## ScGeSbTe4 (space group Cm), neutral Sc vacancy (site 2 of 2), 42-atom cell, from the pure elements
vdW-DF-cx results
remark: doubtful: it includes the strain energy of another functional's geometry
defect formation energy: 4.01 eV

## SnGeTe (space group P21/m)
rVV10 results
D(E) averaged from about 0.4 eV below to about 0.4 eV above E_F: 0.275 states/eV per atom
arithmetic mean of the Voigt and Reuss shear moduli: 15.47 GPa
isotropic Young's modulus in the Voigt–Reuss–Hill (VRH) scheme: 40.34 GPa
Sn2Te–Ge2Te mixing energy (Cmcm endmembers as reference): 54.45 meV/atom
ν_H: 0.304

## HfNbRh6 (space group P4/mmm), neutral Hf on the Nb site (HfNb), calculated in a cell of 32 atoms
GGA-PBEsol results
D(E) averaged from about 0.4 eV below to about 0.4 eV above E_F: 0.780 states/eV per atom

## TaAu5 (space group P-62m), (10-10) surface, 17.1 Å film
r2SCAN meta-GGA results
mean nearest-neighbour (NN) spacing: 2.764 Å
film thickness (nucleus to nucleus): 15.74 Å
min. internuclear distance: 2.708 Å

## InBiSe2 (space group R3m), (11-20) facet, 4.2-Å-thick slab
HSE06 hybrid DFT results
VBM depth below vacuum: 5.19 eV

## Y4SbAsSe2 (space group P2/m), As-site Ga (GaAs), substituted fraction x = 1/4
r2SCAN meta-GGA results
a-axis lattice constant: 7.212 Å
lattice parameter b: 4.179 Å
c lattice constant: 7.269 Å
mean distance between the dopant and its 6 nearest neighbours: 2.870 Å
ΔV_atom/V_atom: 0.608 %

## ScTiP (space group P4/nmm), (100) facet, 13.0-Å-thick slab
GGA-PBEsol results
surface energy per unit area: 1.96 J m⁻²

## Nb3Mo3SnGe (space group R3), neutral Ge-on-Mo antisite, 32-atom cell, from the pure elements
PET-MAD-S 1.6 (machine-learned potential) results
defect formation energy: 1.34 eV

## Hf2CSn (space group R-3m), neutral Hf interstitial (Hf_i), 28-atom supercell, referenced to the pure elements
GGA-PBEsol results
defect formation energy: 4.69 eV

## CaLaPd5As2 (space group P4/mmm), neutral As on the Pd site (AsPd) (12-fold site), 36-atom supercell, referenced to the pure elements
r2SCAN meta-GGA results
defect formation energy: 0.94 eV

## Ba2TiS3Se (space group Immm), (010) surface, 12.2 Å film
GGA-PBEsol results
surface energy per unit area: 0.45 J m⁻²

## Cr2Cu2SbS6 (space group C2/m)
HLE17 results
net magnetic moment μ: 0.45 Bohr magnetons per atom

## CuNiAl3 (space group Cmcm)
r2SCAN meta-GGA results
mean atomic volume: 13.1 A^3/atom

## Cu2HgSnS4 (space group I-42m)
HSE06 hybrid DFT results
calculated largest spacing between adjacent energy levels near the Fermi level: 0.849 eV
calculated gap between the highest occupied and lowest unoccupied levels: 0.849 eV
observed: band gap = 0.9 eV (powder, diffuse reflectance)

## Rh3Pt (space group P63/mmc), (0001) facet, 4.4-Å-thick slab
DFT-LDA results
remark: doubtful: it includes the strain energy of another functional's geometry
surface energy per unit area: 2.31 J m⁻²

## Mg2Ga2Al3 (space group C2/m), (100) surface, 9.5 Å film
r2SCAN+D3(BJ) results
remark: doubtful: it includes the strain energy of another functional's geometry
surface energy per unit area: 0.94 J m⁻²

## Nb3Si2 (space group P4/mbm)
HSE06 hybrid DFT results
D(E) averaged from about 0.4 eV below to about 0.4 eV above E_F: 0.447 states/eV per atom

## CaMgLa2 (space group P4/mmm), (110) facet, 8.5-Å-thick slab
r2SCAN meta-GGA results
work function φ: 2.86 eV

## Pt4Sn (space group I4/m), (101) facet, 10.2-Å-thick slab
r2SCAN meta-GGA results
D(E) averaged from about 0.2 eV below to about 0.2 eV above E_F: 0.818 states/eV per atom

## Y2CuS2Te2O14 (space group P-1)
HISS results
calculated gap between the highest occupied and lowest unoccupied levels: 5.191 eV
maximum local spin moment: 0.798 μB

## monoclinic tungsten diphosphide, neutral C interstitial (C_i), calculated in a cell of 36 atoms
HISS results
D(E) averaged from about 0.4 eV below to about 0.4 eV above E_F: 0.189 states/eV per atom

## La2Pd6Al (space group R-3m)
optB86b-vdW results
D(E) averaged from about 0.2 eV below to about 0.2 eV above E_F: 0.337 states/eV per atom

## ordered Cd0.6Zn0.4S, (100) film, t_film ≈ 8 Å, surface ∥ parent {110}_cubic, outermost S → Se
sX-LDA results
calculated E_g^dir: 2.370 eV

## half-Heusler TaCoSn
TASK results
harmonic average of the effective mass of holes over crystal directions: 1.153 m0